Calculated properties

Ca₃CuN₂O (space group P4/mmm) was studied in MACE-MPA-0 (machine-learned potential), where its average volume per atom equals 15.2 Å^3/atom.
Within hybrid DFT (HSE06), Ca₄CdAg₃ (space group Im3̄m) is found to have a calculated band gap E_g of 0.00 eV.
Within TM, the (112̄0) face of TaAl (space group P6₃/mmc) (slab thickness = 8.7 Å) is found to have a vacuum work function of 3.76 eV.
Ge substituting for Si (next to 5 Si, 4 Ta and 1 W) in TaWSi4 (space group C2/m) (1 in 24) was studied in hybrid DFT (HSE06), where its ΔE_sub equals 0.56 eV.
Within DFT (r2SCAN), an In substitutional on Al (In_Al) in Co₂AlSi₂ (space group P3̄m1) (site fraction 1/9) is found to have a ΔE_sub of 2.20 eV.
Within MACE-MPA-0 (machine-learned potential), Ca₄Mg₂Co₃Rh (space group C2) is found to have a bulk elastic modulus of 40 GPa.
A Bi substitutional on Se (Bi_Se) (site 1 of 2) in SnGe₄Se₂Te₃ (space group R3m) (site fraction 1/8) was studied in hybrid DFT (HSE06), where its ΔE_sub equals 1.18 eV.
Within DFT (PBEsol), the (010) face of ZrTiTe₃ (space group P2₁/m) (slab thickness = 7.6 Å) is found to have a vacuum work function of 4.63 eV.
Within r2SCAN+rVV10, a neutral Cu interstitial defect (Cuᵢ) in MgMn₂Cl₆ (space group C2/m) (supercell size: 36 atoms) (remark: not the ground state) is found to have a maximum host-atom displacement of 0.309 Å.
Si substituting for Al in Mo5RuAgAl (space group Pmm2) (1 in 4) was studied in DFT (PBEsol), where its near-Fermi-level density of states (DOS, window half-width ≈ 0.4 eV) equals 0.621 states/eV per atom.
An atomically thin sheet of MnS₆F₂ (space group C2/m) (layer count 1) was studied in HSE06+D3 (remark: not the ground state), where its conduction band minimum below the vacuum level equals 3.54 eV.
Within DFT (r2SCAN), a neutral vacancy on the Sc sublattice (V_Sc) in Sc₂FeAu (space group P4/mmm) (supercell size: 32 atoms) is found to have a near-Fermi-level density of states (DOS, window half-width ≈ 0.4 eV) of 0.511 states/eV per atom.
Within DFT (r2SCAN), the (010) face of beta-YF3-type gadolinium(III) fluoride (slab thickness = 10.4 Å) is found to have a largest local magnetic moment (spin contribution) of 6.941 μ_B.
Within MS0, CsCl-type iron monoaluminide is found to have a near-Fermi-level density of states (DOS, window half-width ≈ 0.4 eV) of 1.052 states/eV per atom, a near-E_F spin polarization of -66.74 % and a largest local magnetic moment (spin contribution) of 0.571 μ_B. As measured, it has an ordered moment of 0 μB (for Fe).
Within DFT (PBEsol), YGa₂AlN₄ (space group Pmm2) is found to have a bulk elastic modulus of 157 GPa.
Pb substituting for Al (site 2 of 4) in Hf3WAl8 (space group R3m) (1 in 32) was studied in DFT (r2SCAN), where its a-axis lattice constant equals 5.190 Å, its lattice parameter c equals 25.65 Å, its mean dopant–neighbour distance over the 6 closest atoms equals 2.734 Å and its relative variation of the volume per atom equals 1.364 %.
An Al substitutional on Cu (Al_Cu) (site 2 of 2) in enargite-type Cu₃SbS₄ (site fraction 1/12) was studied in DFT (PBEsol), where its ΔE_sub equals -1.54 eV.
The (010) face of Al₂O₃ (aluminum(III) oxide) (space group P2₁/c) (slab thickness = 6.0 Å) was studied in mBEEF (remark: doubtful: it includes the strain energy of another functional's geometry), where its surface energy equals 1.02 J/m². In the lab, Al2O3 (phase not stated) shows a mean surface energy of 0.905 J/m² (face).
Ag5ZnAs (space group P4/mmm) was studied in DFT (r2SCAN), where its a-axis lattice constant equals 4.372 Å, its lattice parameter c equals 6.687 Å, its crystal density equals 8.830 g/cm³, its mean NN distance equals 2.728 Å and its average distance d_avg from As to the 8 nearest atoms equals 2.696 Å.
Within DFT (PBEsol), Pd₂Te₃ (space group R3̄) is found to have a calculated band gap E_g of 0.00 eV.
A neutral vacancy on the Ta sublattice (V_Ta) (site 2 of 7) in ordered Ta₁.₇₅Nb₀.₂₅N (space group P3m1) (48-atom supercell, referenced to the pure elements) was studied in DFT (PBEsol), where its defect formation energy equals 3.04 eV.
Within optB88-vdW, a neutral vacancy on the Si sublattice (V_Si) (site 2 of 2) in Sn₅Ge₅Si₂ (space group Cm) (36-atom supercell, referenced to the pure elements) (remark: doubtful: it includes the strain energy of another functional's geometry) is found to have a defect formation energy of 0.17 eV.
A (110) film of Ti2NbRu3 (about 9 Å thick ({110} on the underlying cubic axes)) was studied in vdW-DF3-opt1, where its vacuum work function equals 4.71 eV.
Within DFT (PBEsol), CaMg₃La₂Pt₄ (space group C222) is found to have a ΔE_f of -0.80 eV atom⁻¹.